monoclinic zirconium oxide [No. 14], -1% biaxial strain in the (001) plane
functional: BLYP
calculated band gap: 3.7 eV
measured: unstrained ZrO2 (P21/c): band gap = 5.5 eV

AuK₅CO [No. 160]
functional: PBE+D3(BJ)
DOS within ~0.2 eV of EF: 0.834 states/eV per atom

cubic lead hafnium oxide, at 8 GPa
functional: r2SCAN meta-GGA
calculated band gap: 2.9 eV
measured: PbHfO3 (perovskite, Pbam) at ambient pressure: band gap = 3.4 eV (optical measurement)

NbW2C3 [P-62m], at 10 GPa
functional: r²SCAN+rVV10
DOS within ~0.2 eV of EF: 0.390 states/eV per atom

ZrMg₂GeO₆ [No. 146]
functional: SevenNet-0 (machine-learned potential)
formation energy from the elements: -2.6 eV/atom

Sn₃Ge₂C [No. 156]
functional: PET-OMat-S (machine-learned potential)
average volume per atom: 24 Å3/atom

wurtzite indium mononitride
functional: r²SCAN+rVV10
average volume per atom: 16 Å3/atom
measured: volume = 15.39 Å³/atom (diffraction)

AlGaY₂O₆ [No. 146], on the lattice of Sc2GaAlO6
functional: HSE06 hybrid DFT
calculated band gap: 6.3 eV

GeTiO₄ [No. 216], -4.5% biaxial strain in the (001) plane
functional: r2SCAN meta-GGA
average volume per atom: 22 Å3/atom

Zr₃HfO₈ [No. 115]
functional: r2SCAN meta-GGA
calculated direct band gap: 4.695 eV

ReMo₃S₈ [No. 187], +1.5% biaxial strain in the (0001) plane
functional: PBE+D3(BJ)
maximum spin magnetic moment on a single atom: 0.284 Bohr magnetons
strain energy: 4.260 meV per atom
half-trace of the in-plane stress tensor (compression negative): 2.881 GPa

Pb₂NaRbI₆ [No. 123]
functional: DFT-LDA
mh* (harmonic average over directions): 0.092 m₀

ZrHf₃O₈ [No. 115], +1.6% biaxial strain in the (110) plane
functional: GGA-PBE
average electron effective mass: 1.03 m₀

Nb2WVO8 [C2/m]
functional: GGA-PBE
remark: not the ground state
net spin moment: 0.2 μ_B/atom

δ-titanium(II) hydride [No. 225], at 4.5 GPa
functional: MACE-MPA-0 (machine-learned potential)
average volume per atom: 7 Å3/atom
measured: TiH2 (Fm-3m) at ambient pressure: volume = 7.25 Å³/atom (diffraction)

InScYN₃ [No. 156]
functional: GW (G0W0@PBE)
calculated direct band gap: 2.961 eV

hafnium(IV) telluride (HfTe₂), 2D sheet
functional: GGA-PBE
electron work function: 4.7 eV

SnZnPt₆ [No. 123], +2.4% uniaxial strain along [001]
functional: PET-OMat-S (machine-learned potential)
strain energy: 2.647 meV per atom
axial stress under uniaxial loading (tensile positive): 2.340 GPa

Nb₂LiKO₆ [No. 5], +2.4% biaxial strain in the (001) plane, other dimensions held
functional: r2SCAN meta-GGA
remark: doubtful
mh* (harmonic average over directions): 2.020 m₀

4H-carborundum, started as P63mc (form 1)
functional: rVV10
average volume per atom: 11 Å3/atom
measured: SiC (24-layer polytype, R3m): volume = 10.37 Å³/atom (diffraction)

Al₃Co [No. 221]
functional: EAM (force field)
K0: 79 GPa

Zn₂LiNa₃S₄ [No. 44], +2.4% uniaxial strain along [100]
functional: GGA-PBE
average electron effective mass: 0.23 m₀

C₃Si [No. 156]
functional: GGA-PBE
density: 3.251 g/cm3
average nearest-neighbour interatomic distance: 1.653 Å
lattice constant a: 2.826 Å
length of lattice vector c: 4.734 Å
⟨d⟩ from the C site to its 4 NNs: 1.724 Å

ZnSiN2 [P3m1]
functional: PET-OMat-S (machine-learned potential)
lowest zone-center optical phonon frequency (negative if imaginary): 169.8 cm^-1

WMoS2Se2 [P-6m2], +0.5% biaxial strain in the (0001) plane
functional: GW (G0W0@PBE)
calculated band gap: 1.0 eV
measured: WMoS2Se2 (alloy, P63/mmc): optical gap = 1.74 eV (nanostructure, UV-Vis absorbance)

CrNi6Al [P4/mmm]
functional: MACE-MPA-0 (machine-learned potential)
C44: 136.1 GPa
polycrystalline Poisson's ratio ν (Hill average): 0.271
polycrystalline longitudinal elastic wave velocity vl: 6.294 km s⁻¹
polycrystalline shear wave velocity: 3.530 km s⁻¹
ΘD (elastic): 523.0 K

stannic chloride (SnCl₄) [No. 13]
functional: PET-OMat-S+D3(BJ) (machine-learned potential)
average volume per atom: 27 Å3/atom

ZrHfBa₂O₆ [No. 123], at 3 GPa
functional: GGA-PBEsol
static relative permittivity: 49

silver cobaltite (AgCoO₂) [No. 123]
functional: MACE-MPA-0 (machine-learned potential)
remark: not the ground state; doubtful: it relaxed to a cell whose proportions differ from the given one's by over 8%
average volume per atom: 11 Å3/atom

TaNbSb2 [Imm2]
functional: revPBE
lowest zone-center optical phonon frequency (negative if imaginary): 97.09 cm^-1

wurtzite GaAs [P63mc]
functional: GGA-PBEsol
density: 5.299 g/cm3
average nearest-neighbour interatomic distance: 2.448 Å
lattice constant a: 3.990 Å
length of lattice vector c: 6.577 Å
⟨d⟩ from the As site to its 4 NNs: 2.451 Å
measured: a = 3.989, c = 6.564 Å (powder); GaAs (phase not stated): density = 5.34 g/cm³ (single crystal, 4 K)

C4A3 (Ca₄Al₆O₁₃) [No. 217], -3% biaxial strain in the (001) plane
functional: GGA-PBE
remark: doubtful
mh* (harmonic average over directions): 5.259 m₀